DFT results

crystal	symmetry	case	observed	method	remark	result
MgZrN2	#141	(001) biaxial strain, ε = -1%	-	GGA-PBEsol	-	atomic volume 11.2 A^3/atom
B3NP2	#44	+1.5% [010] uniaxial strain	-	PBEsol0	-	calculated lowest direct band-gap energy E_dir 2.546 eV
MnCo2Pb3	Cmmm	-	-	GGA-PBEsol	-	bulk modulus B 97 GPa
BaSeBr	#71	-	-	MS2	-	calculated electronic band gap 2.11 eV
CaAg2In	#225	under 3 GPa pressure	-	HSE	-	atomic volume 21.0 A^3/atom
YAgAs	P63/mmc	-	-	r2SCAN+rVV10	-	near-Fermi-level density of states (DOS, window half-width ≈ 0.2 eV) 0.549 states/eV per atom
Ba2CaTaS6	#12	-	-	GGA-PBEsol	-	bulk modulus B 55 GPa
ZrSn2Te6	#162	-	-	rVV10	-	calculated electronic band gap 0.00 eV
Li3CeBi2	P-3m1	-0.75% biaxial strain in the (10-10) plane	unstrained Li3CeBi2 (P-3m1): volume 23.63 Å³/atom (200 K, diffraction)	HSE	-	atomic volume 23.6 A^3/atom
Rb2TlSbO4	#44	-	-	GGA-PBEsol	-	conduction-band effective mass 0.73 m_0
SrAg4	I4/mmm	-	-	r2SCAN+rVV10	-	near-Fermi-level density of states (DOS, window half-width ≈ 0.2 eV) 0.313 states/eV per atom
CsRb3Cu2O4	#38	-	-	r²SCAN	-	ρ 4.095 g/cc; avg. NN distance rNN 2.191 angstrom; lattice parameter along the a axis 5.929 angstrom; b 5.937 angstrom; cell parameter along the c axis 13.37 angstrom; mean Cu-site bond distance (CN = 2) 1.719 angstrom
Mg2Zn3S4Te	R3m	+1.5% biaxial strain in the (0001) plane, other dimensions held	-	GGA-PBEsol	-	lowest zone-center optical phonon frequency (negative if imaginary) 27.82 cm^-1
BeZnTe2	P-4m2	-0.75% uniaxial strain along [001]	-	r²SCAN	-	calculated lowest direct band-gap energy E_dir 2.442 eV
GaAlNSb	P3m1	-	-	AM05	doubtful: it includes the strain energy of another functional's geometry	formation energy per atom -0.30 eV/atom
δ-TiN	-	(111) biaxial strain, ε = -2%	-	GFN1-xTB (tight binding)	without LO-TO splitting	highest-frequency Γ mode without LO–TO splitting 307 cm^-1
SrLaAsS	#160	-	-	r²SCAN	-	harmonic mean of the directional hole effective masses 0.628 m_0
Cu2SbPS8	#5	-	-	PBEsol+DMFT	-	largest local d moment surviving at long times in the paramagnet 0.000 μ_B; maximum short-time (τ = 0) d-shell moment 0.587 μ_B
MgBiSbF12	P1	-1.5% biaxial strain in the (001) plane	-	HSE12	-	calculated electronic band gap 5.55 eV
CdI2-type SiS2	P-3m1	+0.5% uniaxial strain along [11-20]	unstrained SiS2 (bulk chain structure of edge-sharing tetrahedra, Ibam): highest zone-centre phonon 630 cm⁻¹ (Raman)	HSE06+D3	without LO-TO splitting	highest-frequency Γ mode without LO–TO splitting 593 cm^-1
Cs3RbNi2O4	Amm2	-	-	r2SCAN+rVV10	-	atomic volume 24.7 A^3/atom
TaNb2N3	#38	-	-	HSE12s	-	atomic volume 10.6 A^3/atom
Be4Te3O	P-43m	-	-	GGA-PBEsol	without LO-TO splitting	highest-frequency Γ mode without LO–TO splitting 562 cm^-1
MgZn7SSe7	#156	-	-	GGA-PBEsol	-	conduction-band effective mass 0.11 m_0